Calculated properties

HgIn4Sb4S (space group R3m, no. 160)
functional: GGA-PBEsol
remark: without LO-TO splitting
highest phonon wavenumber at q = 0 (without LO–TO splitting): 292 1/cm

CuNbO3 (space group C2/m, no. 12), +3% (100) biaxial strain
functional: r²SCAN+D3(BJ)-ATM
remark: without LO-TO splitting
highest phonon wavenumber at q = 0 (without LO–TO splitting): 885 1/cm

Cr2In (space group I4/mmm, no. 139)
functional: DFT-LDA
remark: without LO-TO splitting
highest phonon wavenumber at q = 0 (without LO–TO splitting): 364 1/cm

ScInAl2O6 (space group P-3m1, no. 164), at 12 GPa
functional: r²SCAN
remark: without LO-TO splitting
highest phonon wavenumber at q = 0 (without LO–TO splitting): 860 1/cm

NbMo2Se2Te4 (space group P3m1, no. 156), at 4.5 GPa
functional: r²SCAN+rVV10
remark: without LO-TO splitting
highest phonon wavenumber at q = 0 (without LO–TO splitting): 306 1/cm

LiZn2GaO4 (space group I-42m)
functional: GGA-PBEsol
remark: without LO-TO splitting
highest phonon wavenumber at q = 0 (without LO–TO splitting): 628 1/cm

YSc3Al4Si4 (space group Cm, no. 8)
functional: GGA-PBEsol
remark: without LO-TO splitting
highest phonon wavenumber at q = 0 (without LO–TO splitting): 389 1/cm

cadmium thioaluminate (space group R-3m, no. 166)
functional: MACE-MPA-0+D3(BJ) (machine-learned potential)
remark: without LO-TO splitting
highest phonon wavenumber at q = 0 (without LO–TO splitting): 560 1/cm
measured: CdAl2S4 (I-4): highest zone-centre phonon 446.9 cm⁻¹ (single crystal, Raman scattering at room temperature)